Task: estimate the r2SCAN+rVV10 result for AlReO2F4 (P4/mmm).
Answer: volume 12.9 Å³/atom

Q: What does r2SCAN meta-GGA give for Ti2MoIr (Fm-3m)?
A: The volume is 15.0 Å³/atom.

Task: estimate the PBE0 result for CaCuP (calcium copper phosphide) (P6₃/mmc).
Answer: volume 18.5 Å³/atom

Task: estimate the r2SCAN meta-GGA result for Sr₆CaH₁₂Br₂ (P6̄).
Answer: volume 16.2 Å³/atom

Q: What does r2SCAN+rVV10 give for Cs2Zn10P3Br13 (Cm)?
A: The volume is 28.4 Å³/atom.

Task: estimate the r2SCAN meta-GGA result for LaCuSi₃ (lanthanum copper silicide) (I4mm).
Answer: volume 17.8 Å³/atom

Task: estimate the r2SCAN meta-GGA result for TiCoIrBe intermetallic (F4̄3m).
Answer: volume 12.0 Å³/atom

Q: What does r2SCAN meta-GGA give for SrSnS₂ (strontium tin sulfide) (Fd3̄m)?
A: The volume is 26.5 Å³/atom.

Task: estimate the r2SCAN meta-GGA result for LiNiZnSi (lithium nickel zinc silicide) (F4̄3m).
Answer: volume 11.6 Å³/atom

Task: estimate the vdW-DF-cx result for LiSbPoO₆ (P312).
Answer: volume 13.1 Å³/atom

Task: estimate the r2SCAN meta-GGA result for Zr₅CdP₄ (zirconium cadmium phosphide) (P3̄m1).
Answer: volume 19.6 Å³/atom

Q: What does r2SCAN meta-GGA give for NaSnAsTe (P3m1)?
A: The volume is 30.8 Å³/atom.

Task: estimate the r2SCAN meta-GGA result for Na3AlF6 (R-3).
Answer: volume 11.8 Å³/atom
Experimentally, Na3AlF6 (P21/c) has a volume of 11.72 Å³/atom (diffraction).

Q: What does r2SCAN meta-GGA give for Na₁₁Lu₅C₂P₂ (P3̄m1)?
A: The volume is 29.3 Å³/atom.

Task: estimate the r2SCAN meta-GGA result for Ta₈Nb intermetallic (I4/mmm).
Answer: volume 18.0 Å³/atom

Q: What does optB88-vdW give for Bi₂HgTe₂Se₂ (R3̄m)?
A: The volume is 30.8 Å³/atom.

Task: estimate the HSE06+D3 result for MoTeSe (Pnnm).
Answer: volume 20.9 Å³/atom

Q: What does r2SCAN meta-GGA give for NbCo₂Si₂ (niobium cobalt silicide) (I4/mmm)?
A: The volume is 12.6 Å³/atom.

Task: estimate the HSE06 hybrid DFT result for ZnGa₂GeN₄ (I4̄2m).
Answer: volume 11.3 Å³/atom

Task: estimate the r2SCAN meta-GGA result for Nd₄Cu₃As₈ (neodymium copper arsenide) (P4̄2m).
Answer: volume 21.0 Å³/atom

Q: What does DFT (PBEsol) give for ScZrN2 (P4/mmm)?
A: The volume is 11.4 Å³/atom.

Q: What does r2SCAN+D4 give for Lu₂Se₂ClF (Cmcm)?
A: The volume is 24.0 Å³/atom.

Task: estimate the r2SCAN+rVV10 result for NaPb6Sn (Fm-3m).
Answer: volume 29.2 Å³/atom

Task: estimate the r2SCAN+rVV10 result for RbRh₂P₂ (rubidium rhodium phosphide) (I4/mmm).
Answer: volume 20.6 Å³/atom